First-principles data

[r2SCAN] CdHg₄Se₃Te₂ [Imm2, #44]: volume = 31.8 Å3/atom
[PBEsol] Hf3ZnO [Cmcm]: volume = 15.9 Å3/atom
[r2SCAN] Ta7Ni6 [R-3m]: volume = 14.2 Å3/atom
[PET-OMat-S (machine-learned potential)] Zr3NbN4 [R-3m]: volume = 11.8 Å3/atom
[r2SCAN] Mg₂C [P3̄m1, #164]: volume = 14.7 Å3/atom
[MACE-MPA-0 (machine-learned potential)] CsCNSe [Pnma, #62]: volume = 31.5 Å3/atom
[r2SCAN] Sn8Bi2AsP3 [Pm]: volume = 26.2 Å3/atom
[r2SCAN+SOC] TaRu₃Al₂ [P4/mmm, #123]: volume = 14.2 Å3/atom
[r2SCAN] PdNiSb [F4̄3m, #216]: volume = 17.1 Å3/atom
[PET-OMat-S (machine-learned potential)] ZrTi2In5 [I4/mmm]: volume = 21.0 Å3/atom
[MACE-MPA-0 (machine-learned potential)] KHfCl₃ [P6₃/mmc, #194]: volume = 26.5 Å3/atom
[r2SCAN] Na₂Tl₃Br₅ [C2/m, #12]: volume = 32.7 Å3/atom
[PET-MAD-S 1.6 (machine-learned potential)] Au₄Ag₄GaSn [C2, #5]: volume = 18.0 Å3/atom
[PBEsol] LaYAl₂ [I4/mmm, #139]: volume = 24.5 Å3/atom
[PBEsol] Ba₃WO₆ [R3̄, #148]: volume = 18.1 Å3/atom
[MACE-MPA-0 (machine-learned potential)] MgCd₃Zn₂Te₂Se₄ [Cm, #8]: volume = 29.5 Å3/atom
[PBEsol] CoGeTe [Pbca, #61]: volume = 17.2 Å3/atom
[PBEsol] AlGa₃Se₃S₂ [Cm, #8]: volume = 19.8 Å3/atom
[SG4] Ce2CoIr3B4C2 [C222]: volume = 12.0 Å3/atom
[r2SCAN+SOC] BaAl₂Sn₂ [P4/nmm, #129]: volume = 27.6 Å3/atom
[SCAN+rVV10] H2Al2TeSeO10 [C2]: volume = 10.7 Å3/atom
[PET-OMAD-S+D3(BJ) (machine-learned potential)] Mg₃Se₂S [Pm, #6]: volume = 24.1 Å3/atom
[PBEsol] YPS [P4/nmm, #129]: volume = 18.6 Å3/atom
[r2SCAN+D3(BJ)-ATM] TaNbAgS₄ [P3m1, #156]: volume = 18.8 Å3/atom
[SCAN+rVV10] Mg₂Al₂S₃Te₂ [P3̄m1, #164]: volume = 23.9 Å3/atom
[r2SCAN] Mg₄SiGeSe₈ [F4̄3m, #216]: volume = 22.6 Å3/atom
[r2SCAN] Ca₄Se₃ [R3̄m, #166]: volume = 29.1 Å3/atom
[PBEsol] V2IrTe6 [C2/m]: volume = 23.5 Å3/atom
[r2SCAN] V₂RhPt₃ [Pmm2, #25]: volume = 14.2 Å3/atom
[SevenNet-l3i5+D3(BJ) (machine-learned potential)] Ba₃SrO₈ [Immm, #71]: volume = 16.2 Å3/atom
[rev-vdW-DF2] ZrSe3 [P21/m]: volume = 23.9 Å3/atom [expt.: volume = 23.74 Å³/atom (diffraction)]
[PBEsol] SrNiSn₂ [P2₁/m, #11]: volume = 23.7 Å3/atom